Computed values

aragonite-type SrCO3 / DFT (PBEsol) / heat of formation: -2.37 eV per atom [measured: formation enthalpy -1220.1 kJ/mol (298 K)]
marcasite-type RuSb2 / vdW-DF3-opt2 / longitudinal wave velocity vl: 5.07 km/s / shear-wave speed: 3.01 km/s / θD: 353 K [measured: Debye temperature 359 K (single crystal, calorimetric, specific heat)]
AgPd(IO3)3 in P-1 / optB88-vdW / heat of formation: -0.40 eV per atom
Bi4Si3O12 in I-43d / r2SCAN+D3 / cell volume per atom: 14.2 Å³ per atom [measured: volume 14.28 Å³/atom (diffraction)]
zinc-blende HgSe in F-43m / revPBE+D3 (remark: without LO-TO splitting) / highest optical phonon frequency at Γ: 125 1/cm [measured: highest zone-centre phonon 133 cm⁻¹ (90 K, Raman scattering)]
EuB6 in #221 / revPBE / orientation-averaged shear modulus G: 103 GPa / polycrystalline Young's modulus E: 250 GPa / Poisson's ratio (polycrystalline average): 0.216 / elastic tensor component C11: 421 GPa / elastic tensor component C12: 9.3 GPa / elastic tensor component C13: 9.3 GPa [measured: C11 415 GPa (single crystal, 200 K, ultrasonic), C12 42 GPa (single crystal, 200 K, ultrasonic)]
Cs2AgBiBr6 in Fm-3m / r2SCANh / cell volume per atom: 36.4 Å³ per atom
SnGeS3 in #14 / DFT (r2SCAN) / a: 7.561 Å / unit-cell edge length b: 10.712 Å / lattice constant c: 6.862 Å / ∠(a, c): 105.96 degrees [measured: b = 10.22, c = 6.873 Å (on the paper's own axes)]
Mn3Si in Fm-3m / revPBE / cell volume per atom: 11.4 Å³ per atom [measured: volume 11.71 Å³/atom (diffraction)]
tetragonal Fe2B / BEEF-vdW / heat of formation: -0.28 eV per atom [measured: formation enthalpy -66.9 kJ/mol (at 298 K)]
spinel ZnFe2O4 in #227, DFT+U geometry obtained with the r2SCAN functional / PBEsol with its own U and V / Fe spin moment: 3.95 Bohr magnetons [measured: ordered moment 4 μB (for Fe, 4.2 K)]
TbVO4 in I41/amd / DFT (r2SCAN) / elastic tensor component C33: 328 GPa / elastic tensor component C44: 48.8 GPa / elastic tensor component C66: 16.8 GPa [measured: C66 13.1 GPa]
CsBa2SnS4Cl in P21/c / B3LYP / calculated bandgap energy: 3.87 eV [measured: CsBa2SnS4Cl (α, monoclinic): band gap 2.6 eV]
cubic Na2WO4, at the r2SCAN+D4 geometry / DFT (r2SCAN) (remark: of the electrons alone, at long wavelengths) / real part of the refractive index: 1.66 / Δn: 0.000 [measured: refractive index 1.679 (powder, at 589 nm, grain immersion)]
CePt in Cmcm / DFT (PBE) / a: 3.860 Å / unit-cell edge length b: 11.133 Å / lattice constant c: 4.412 Å [measured: a = 3.884, b = 10.845, c = 4.516 Å (diffraction, on the paper's own axes)]
LuNiSi3 in #65 / DFT (LDA) / a: 3.829 Å / unit-cell edge length b: 20.533 Å / lattice constant c: 3.819 Å
SrBi2Nb2O9 in #36 / hybrid DFT (HSE06) (remark: the highest of several in any direction) / zone-centre longitudinal optic mode frequency: 903 1/cm
CuSe3Br in Pmna / vdW-DF3-opt2 / heat of formation: -0.13 eV per atom
Cs2CO3 in P21/c / vdW-DF2 / heat of formation: -1.90 eV per atom [measured: formation enthalpy -271.88 kcal/mol (298 K)]
V2AlC MAX phase in #194 / AM05 / a: 2.875 Å / lattice constant c: 13.040 Å [measured: a = 2.916, c = 13.13 Å]
Li2In2SiSe6 in #9, lattice parameters and atomic positions from r2SCAN+rVV10 / hybrid DFT (HSE06) / calculated bandgap energy: 2.45 eV [measured: optical gap 2.54 eV (at an unstated temperature)]
fluorite-type BaF2 / PET-OMAD, harmonic, on a structure that the potential relaxed and DFT didn't (remark: without LO-TO splitting) / highest optical phonon frequency at Γ: 236 1/cm [measured: highest zone-centre phonon 240.9 cm⁻¹ (fluorite, single crystal, 300 K, Raman spectroscopy)]
D8m Cr5Si3 / vdW-DF3-opt2 / cell volume per atom: 11.6 Å³ per atom [measured: volume 12.18 Å³/atom (diffraction)]
Pb7Bi4Se13 in #12, lattice parameters and atomic positions from r2SCAN+rVV10 / DD-RSH-CAM / calculated direct gap Eg^dir: 0.85 eV [measured: optical gap 0.23 eV (at an unstated temperature, by diffuse reflectance)]